First-principles data

Within HSE06, the (010) surface of CdZn3S2Se2 (Cm) (4.0 Å film) is found to have a theoretical smallest valence-to-conduction band gap at the same k-point of 3.430 eV.
Within MACE-MPA-0 (machine-learned potential), potassium substituting for cesium in cesium sodium erbium fluoride Cs2NaErF6 (I4/mmm) (sublattice concentration 1/6) (remark: not the ground state) is found to have a ΔE_sub of 0.13 eV.
The (010) surface of NbW2Mo3 (Cmmm) (19.0 Å film) was studied in HISS, where its density of states within about 0.2 eV of the Fermi energy equals 0.614 states/eV per atom.
the magnesium silver gallium sulfide Mg2AgGaS4 (I-42m) was studied in HSE06, where its cell parameter a equals 5.735 Å, its cell length c equals 10.77 Å, its density equals 3.322 g/cc, its mean nearest-neighbor separation equals 2.361 Å and its mean bond length at the S site for 4-fold coordination equals 2.438 Å.
A neutral Ge vacancy (site 9 of 14) in SnGe14Si (R3m) (48-atom cell, from the pure elements) was studied in revTPSS (remark: doubtful: it includes the strain energy of another functional's geometry), where its E_f equals 1.82 eV.
Mg substituting for Li in LiO (C2/m) (1 in 24) was studied in GGA-PBEsol (remark: doubtful), where its theoretical largest gap near E_F equals 1.561 eV. As measured, undoped LiO (P63/mmc) has an optical gap of 3.0 eV (powder, 295 K, UV/Vis diffuse reflectance).
the cobalt zirconium germanide Co2ZrGe2 (Fmmm) was studied in SOGGA, where its density of states within about 0.4 eV of the Fermi energy equals 0.697 states/eV per atom.
Within HSE06, chlorine substituting for oxygen (6-fold site) in strontium copper oxide SrCu2O3 (Cmmm) (sublattice concentration 1/18) is found to have a ΔE_sub of 1.72 eV.